compound & symmetry & case & functional & remark & result & measured \\
\hline
PtTe2 & I4/mmm, no. 139 & - & rVV10 & - & average DOS within approximately ±0.2 eV of the Fermi level 0.704 states/eV per atom & - \\
Al4PtRu3 & Pmmm, no. 47 & - & HSE12s & - & V/N 13 A^3/atom & - \\
Au2In2Sb & P-3m1, no. 164 & uniaxial [11-20] strain of -4.5%, laterally clamped & MS-B86bl & - & computed electronic band gap 0.0 eV & - \\
CuLa2Pt & Amm2, no. 38 & (100) in-plane biaxial strain of -1.2% & MACE-MPA-0 (machine-learned potential) & without LO-TO splitting & highest-frequency Γ mode without LO–TO splitting 118 cm⁻¹ & - \\
NbO4Y & P2/c, no. 13 & at a pressure of 7.5 GPa & GGA-PBEsol & - & V/N 12 A^3/atom & NbO4Y (C2/c) at ambient pressure: volume 12.36 Å³/atom (diffraction) \\
LuZrSbO6 & P312 & - & r²SCAN+D3(BJ) & - & wavenumber of the lowest-lying optical phonon at the Brillouin zone centre (negative if imaginary) 81.99 cm⁻¹; direction-averaged optical dielectric constant 4.008; direction-averaged n(0) 2.002; refractive index difference n_e − n_o -0.179 & - \\
HfO3Sr & R-3, no. 148 & - & GGA-PBEsol & - & V/N 15 A^3/atom & - \\
PtS6SnZr & P3m1, no. 156 & shear strain of +0.75% between the [11-20] and [1-100] directions & HSE06+D3(BJ) & - & computed E_g^dir 1.863 eV; total energy per atom referenced to zero strain 0.235 meV atom⁻¹; shear stress component 0.500 GPa & - \\
AlIn2N5Y2 & R-3m, no. 166 & - & GGA-PBEsol & - & static dielectric constant 37 & - \\
Cu3Ga2O6Sc & P-3m1, no. 164 & cell parameters taken from ScCu3In2O6 & GW (G₀W₀@PBEsol) & - & computed E_g^dir 1.951 eV & - \\
In3Se & R-3m & - & PET-OMAD-S (machine-learned potential) & - & V/N 26 A^3/atom & - \\
Zn5SSe3Te & Imm2 & - & GGA-PBEsol & - & wavenumber of the lowest-lying optical phonon at the Brillouin zone centre (negative if imaginary) 46.23 cm⁻¹ & - \\
MgBe3Se4 & P63mc & - & mBEEF & - & reciprocal of the direction-averaged inverse hole effective mass 0.561 mₑ & - \\
MnFeNi4Cu2N2 & I4/mmm & - & MACE-MPA-0 (machine-learned potential) & not the ground state & V/N 11 A^3/atom & - \\
GeO4Sr2 & I4/mmm, no. 139 & (001) in-plane biaxial strain of -1% & GGA-PBEsol & - & wavenumber of the lowest-lying optical phonon at the Brillouin zone centre (negative if imaginary) 130.9 cm⁻¹; direction-averaged optical dielectric constant 4.082; direction-averaged n(0) 2.020; refractive index difference n_e − n_o 0.001 & - \\
Au4V & I4/mmm, no. 139 & (001) in-plane biaxial strain of -3% & HSE & - & V/N 16 A^3/atom & - \\